Simulation summary

Crystal	Space group	Case	Theory	Remark	Result	experiment
TiSnSe₄	P-3m1	ε_biax = +1% in the (0001) plane	PBE+D3(BJ)	-	strain normal to the (0001) plane -0.849 %	-
SrZn₅	P6/mmm	-	PBEsol	-	volume 17.8 Å³/atom	SrZn5 (Pnma): volume = 19.59 Å³/atom (diffraction)
9R-barium germanate	-	-	rigid-ion Morse (force field)	-	bulk modulus 132 GPa	-
Cd2Mg3Se3Te2	R3m	-	MACE-MPA-0 (machine-learned potential)	without LO-TO splitting	highest zone-center phonon 291 cm-1	-
In4Fe2O9	Pbam	-	PBE+U	-	lattice constant a 6.849 Å; lattice constant b 8.938 Å; lattice constant c 6.717 Å	-
Ga3Al3P4As2	Pmm2	+2% uniaxial strain along [010]	PBE	-	lattice constant a 3.950 Å; lattice constant b 4.031 Å; lattice constant c 16.57 Å; density 3.550 g/cm³; mean distance to the nearest neighbour 2.411 Å; shortest distance from Ga to its first shell of neighbours 2.402 Å	-
ferrous chloride	C2/m	-	rSCAN	not the ground state	largest spin moment on one atom 3.576 μB	FeCl2 (hexagonal, R-3m): ordered moment = 4.4 μB (for Fe, neutron diffraction)
Ta₅NbC₃	Cm	ε_biax = -2% in the (100) plane	optB88-vdW	-	theoretical band gap 0.00 eV	-
zincblende nickel oxide	F-43m	-	PBEsol	-	density 5.824 g/cm³; mean distance to the nearest neighbour 1.905 Å; lattice constant a 4.400 Å; mean distance from the Ni site to its 4 nearest neighbours 1.905 Å	NiO (Fm-3m): density = 6.81 g/cm³
anti-La2O3-type Mg₃Sb₂	-	-	PET-OMat-S (machine-learned potential)	-	lowest optical phonon at the zone centre (negative if imaginary) 71.28 cm⁻¹	-
MoCo₃GeSi₃	R3	under 6 GPa	LAK	-	theoretical band gap 0.00 eV	-
Ag4Bi	Ccce	-	PBEsol	-	density of states within about 0.2 eV of the Fermi level 0.318 states/eV per atom	-
PbBr2	Cmce	+0.5% biaxial strain in the (001) plane	LDA	-	volume 33.2 Å³/atom	unstrained PbBr2 (Pnma): volume = 30.32 Å³/atom (diffraction)
In2AlN3	Cmc21	+1.5% biaxial strain in the (100) plane	SevenNet-0 (machine-learned potential)	-	volume 14.4 Å³/atom	-
Zn₂SSe	P-4m2	uniaxial strain ∥ [100]: -1%	Stillinger-Weber (force field)	-	lowest optical phonon at the zone centre (negative if imaginary) 137.9 cm⁻¹	-
Pb₂HfTiO₆	P4mm	ε_biax = +0.75% in the (100) plane	AM05	-	hole mass (harmonic mean over directions) 0.562 m_e	-
PdPtSi	P-62m	-	PET-OMat-S (machine-learned potential)	-	shear modulus (Hill average) 52.03 GPa; Young's modulus (Hill average) 142.9 GPa; elastic constant C11 267.9 GPa; elastic constant C12 188.8 GPa; elastic constant C13 153.5 GPa; elastic constant C33 206.8 GPa	-
zirconium ditelluride	P-3m1	ε_biax = +1% in the (0001) plane	LDA	-	density of states within about 0.2 eV of the Fermi level 0.304 states/eV per atom; mean Fermi velocity 5.001 10⁵ m/s; energy relative to the unstrained cell 1.537 meV/atom; mean in-plane stress, positive in tension 0.904 GPa	-
rocksalt zirconium monosulfide	-	-	HSEsol	-	theoretical band gap 0.00 eV	band gap = 0 eV (NaCl type, a metal, no gap)
YSc₂Al₂N₅	R-3m	-	RPBE	-	hole mass (harmonic mean over directions) 0.446 m_e	-
V₂SbO₆	P4₂nm	-	PBE+U	-	formation energy -2.32 eV/atom	-
AlBP2	P-3m1	at 6 GPa	r2SCAN	-	density of states within about 0.2 eV of the Fermi level 0.268 states/eV per atom	-
BaZr₃	Fm-3m	-	MACE-MPA-0 (machine-learned potential)	-	volume 27.3 Å³/atom	-
PdNi	C2/m	-	r2SCAN	-	magnetic moment 0.56 μB/atom	-
VBGe2	R3m	-	PBE	doubtful: it includes the strain energy of another functional's geometry	formation energy 0.23 eV/atom	-
2H delafossite copper indium oxide	-	-	PBE	-	theoretical band gap 0.27 eV	-
beta-magnesium arsenide	-	-	r2SCAN	-	density 3.506 g/cm³; mean distance to the nearest neighbour 2.660 Å; lattice constant a 4.256 Å; lattice constant c 6.727 Å; mean distance from the As site to its 7 nearest neighbours 2.755 Å	a = 4.264, c = 6.738 Å (La2O3 type); Mg3As2 (phase not stated): density = 3.15 g/cm³ (298 K)
cesium germanium iodide	P2₁/m	-	PET-OMat-S (machine-learned potential)	-	volume 49.1 Å³/atom	CsGeI3 (R3m): volume = 42.79 Å³/atom (293 K, diffraction)
half-Heusler YNiBi	F-43m	ε_biax = -1.5% in the (001) plane	PET-OMAD-S (machine-learned potential)	-	volume 21.3 Å³/atom	-
Sr2Zr2O3Se3	Pmmm	-	SevenNet-0 (machine-learned potential)	-	volume 21.8 Å³/atom	-
ScGaSb₂	P3m1	-	PBEsol	-	hole mass (harmonic mean over directions) 0.224 m_e; elastic constant C11 59.56 GPa; elastic constant C12 29.91 GPa; elastic constant C13 37.04 GPa; elastic constant C33 85.16 GPa	-
ScCu₂GaO₄	P2/m	-	PBE	-	density 5.159 g/cm³; mean distance to the nearest neighbour 1.909 Å; lattice constant a 5.445 Å; lattice constant b 3.142 Å; lattice constant c 6.031 Å; β of the conventional cell 107.5 °	-